Within r²SCAN, ScReC2 (R3m) is found to have a volume of 10.9 Å³/atom.
In the lab, TiOBr (Pmmn) shows a density of 4.22 g/cm³ (293 K, pycnometry). Within r2SCAN+U+rVV10, TiOBr (titanium(III) oxybromide) (Pmmn) is found to have a density of 4.22 g/cm³ and an energy above competing phases of -42 meV/atom.
AlZr2 (I4/mmm) was studied in PBEsol, where its volume equals 20.1 Å³/atom.
Within r2SCAN+U, MnSiO3 (manganese(II) metasilicate) (Pbcn) is found to have a net magnetic moment of 0.00 μB/atom.
In experiments on Ba2NiOsO6 (Fm-3m), the ordered moment is 2.13 μB (for Ni, 5 K, neutron powder diffraction in 45 kOe). In experiments on Ba2NiOsO6 (P-3m1), the saturation moment per atom is 0.071 μB (powder, 5 K, SQUID isothermal magnetization). Ba2NiOsO6 (Fm-3m) was studied in r2SCAN+U, where its largest atomic moment equals 1.75 μB, its magnetisation equals 0.36 T, its size of the spin polarisation at Fermi level equals 100 % and its lead of parallel spins over the best other order equals 13 meV per magnetic atom.
Within r²SCAN, NbFeBa3O7 (I4mm) is found to have a formation energy of -2.85 eV/atom.
Hf2CaO5 (Imm2) was studied in r2SCANh, where its net magnetic moment equals 0.00 μB/atom.
Ac2ZnNa2S5 (P3m1) was studied in r2SCAN+rVV10, where its calculated least direct gap equals 2.27 eV.